DFT results

r2SCAN+rVV10 run on BrIn5Se5 [#11], nonmagnetic calculation finished: formation enthalpy = -0.7 eV/atom
DFT (r2SCAN) run on Cu2Mg [#194] finished: formation enthalpy = -0.1 eV/atom [experiment: Cu2Mg (Fd-3m): formation enthalpy -38.09 kJ/mol (calorimetry)]
hybrid DFT (HSE06) run on CaNbO4 [#2] finished: formation enthalpy = -2.7 eV/atom
DFT (r2SCAN) run on ordered BaHf0.75Ti0.25O3 [#123] finished: formation enthalpy = -3.6 eV/atom
DFT (r2SCAN) run on LaTmO3 [Pnma] finished: formation enthalpy = -3.9 eV/atom
DFT (r2SCAN) run on C-type O3Y2 finished: formation enthalpy = -3.9 eV/atom [experiment: formation enthalpy -1905.3 kJ/mol, or -3.9494 eV/atom (298 K)]
DFT (r2SCAN) run on skutterudite BaFe4Sb12 finished: formation enthalpy = -0.1 eV/atom
r2SCAN+U run on MgO4Ti2 [#76] finished: formation enthalpy = -3.1 eV/atom
r2SCAN+rVV10 run on Cs2HgGeTe4 [I-42m] finished: formation enthalpy = -0.7 eV/atom
r2SCAN+rVV10 run on SiSe2 [P21/c] finished: formation enthalpy = -0.5 eV/atom [experiment: SiSe2 (phase not stated): formation enthalpy -177.6 kJ/mol (single crystal, 298.15 K, fluorine combustion calorimetry)]
hybrid DFT (HSE06) run on Cu2ZnGeTe2S2 [P1] finished: formation enthalpy = -0.4 eV/atom
DFT (r2SCAN) run on AlFeLa2O6 [#148] finished: formation enthalpy = -3.2 eV/atom
DFT (r2SCAN) run on quadruple perovskite Cu3DyMn4O12 finished: formation enthalpy = -1.9 eV/atom
r2SCAN+rVV10 run on ordered Ba1.5Ca1.5SbN [#194] finished: formation enthalpy = -1.2 eV/atom
DFT (r2SCAN) run on GaAlO3 [R32] finished: formation enthalpy = -2.7 eV/atom
DFT (r2SCAN) run on CdTl8 [#139] finished: formation enthalpy = 0.0 eV/atom